DFT results

- trigonal Na₂InClBr₂ (space group P3m1, #156): PBEsol computed band-gap energy 2.71 eV
- hexagonal BaZrTe₃ (space group P6₃/mmc, #194): PBEsol (remark: doubtful: it includes the strain energy of another functional's geometry) heat of formation -1.23 eV atom⁻¹
- hexagonal NaZnCO₃F (space group P-6m2, #187): PBE (remark: doubtful) directionally averaged hole effective mass (harmonic mean) 2.442 mₑ
- CsCl-type RuAl, under uniaxial strain of +2.4% in the [001] direction: r²SCAN computed band-gap energy 0.00 eV [experiment: unstrained RuAl (Pm-3m): band gap 0 eV (metallic, no gap)]
- orthorhombic ZrMo₂NbN₄ (space group Cmmm, #65): PET-MAD-S 1.6 (machine-learned potential) (remark: without LO-TO splitting) ω_max(Γ) 520 cm-1
- triclinic Y₆CoBr₁₀ (space group P-1, #2), under uniaxial strain of -2% in the [100] direction: PET-OMat-S (machine-learned potential) strain energy 1.702 meV/atom, uniaxial normal stress (compression negative) -0.813 GPa
- cubic Cs₂CdPbBr₆ (space group Fm-3m, #225), (001) biaxial strain, ε = -1%: PBE+D3(BJ) directionally averaged hole effective mass (harmonic mean) 0.529 mₑ, strain energy 1.326 meV/atom, half-trace of the in-plane stress tensor (compression negative) -0.577 GPa
- SnHfO3 (space group R-3): LDA directionally averaged hole effective mass (harmonic mean) 0.573 mₑ
- orthorhombic Rb₂SnAs₂ (space group Ibam, #72): SCAN computed band-gap energy 1.11 eV
- Pd4GeSi3 (space group Pm): PBE density of electronic states g(E) within roughly 0.2 eV on either side of the Fermi level 0.266 states/eV per atom
- monoclinic SnCO₄ (space group Cc, #9): PBE average distance from the C site to its 4 nearest neighbors 1.398 Å
- rock-salt BaSe (space group Fm-3m): PBE compression modulus 36 GPa [experiment: bulk modulus 41.5 GPa]
- HgZnSe2 (space group P3m1), -1% uniaxial strain along [0001]: PBEsol cell volume per atom 25.5 Å³/atom
- tetragonal ordered Mg₀.₂₅Zn₀.₇₅O (space group I-42m, #121): LDA computed smallest valence-to-conduction band gap at the same k-point 1.322 eV [experiment: Mg0.25Zn0.75O (alloy, wurtzite, P63mc): band gap 3.8 eV (film, 300 K, optical absorption)]
- trigonal GeSi₂ (space group P3m1, #156), (11-20) biaxial strain, ε = -1.6%: PBEsol (remark: without LO-TO splitting) ω_max(Γ) 500 cm-1
- rhombohedral HfZrCN (space group R3m, #160): PBEsol heat of formation -1.50 eV atom⁻¹
- orthorhombic RuFe (space group Cmmm, #65): PET-OMat-S (machine-learned potential) cell volume per atom 13.2 Å³/atom
- orthorhombic Y₃In₄AlN₈ (space group C222, #21), under uniaxial strain of +3% in the [100] direction: HSE06@PBE computed smallest valence-to-conduction band gap at the same k-point 1.857 eV
- α-MnSO₄: PET-OMat-S (machine-learned potential) cell volume per atom 12.6 Å³/atom [experiment: volume 12.09 Å³/atom (diffraction)]
- orthorhombic Na₂AuP (space group Cmcm, #63): PET-OMAD-S (machine-learned potential) cell volume per atom 21.1 Å³/atom
- LaNiSi (space group I41md), -3% biaxial strain in the (001) plane, other dimensions held: r2SCAN+rVV10 density of electronic states g(E) within roughly 0.2 eV on either side of the Fermi level 0.674 states/eV per atom
- cubic InGe (space group F-43m, #216): MACE-MPA-0 (machine-learned potential) cell volume per atom 30.7 Å³/atom
- SnSi9 (space group R3m): GFN1-xTB (tight binding) cell volume per atom 22.8 Å³/atom
- InBN2 (space group R3m), at 2 GPa: PET-OMat-S (machine-learned potential) lowest zone-center optical phonon frequency (negative if imaginary) 172.2 cm-1
- trigonal Pb₄SSeTe₂ (space group P3m1, #156): PBEsol computed band-gap energy 0.90 eV
- tetragonal InBiO₂ (space group P4mm, #99): HSEsol computed smallest valence-to-conduction band gap at the same k-point 0.681 eV
- monoclinic PdP₂ (space group C2/c, #15), (001) biaxial strain, ε = +0.5%: LDA (remark: doubtful) computed smallest valence-to-conduction band gap at the same k-point 0.694 eV
- orthorhombic HfGeO₄ (space group P2₁2₁2, #18): PBEsol calculated density 8.204 g/cm3, mean nearest-neighbor separation 1.916 Å, a-axis lattice constant 4.636 Å, b lattice parameter 5.007 Å, c lattice constant 5.495 Å, average distance from the Ge site to its 7 nearest neighbors 2.109 Å
- pyrochlore Lu₂Ti₂O₇: PBEsol cell volume per atom 11.3 Å³/atom
- AuAg3In4 (space group P3m1), +2.4% uniaxial strain along [0001]: CHGNet 0.3.0 (machine-learned potential) strain energy 0.540 meV/atom, uniaxial normal stress (compression negative) 0.329 GPa
- WGeSi (space group I4mm), +3% biaxial strain in the (001) plane, other dimensions held: PBEsol mean nearest-neighbor separation 2.633 Å, shortest center-to-vertex distance in the Ge coordination polyhedron 2.618 Å, d_max from Ge to its first coordination shell 2.748 Å
- monoclinic CoPdGe₂ (space group P2₁, #4): PBEsol heat of formation -0.27 eV atom⁻¹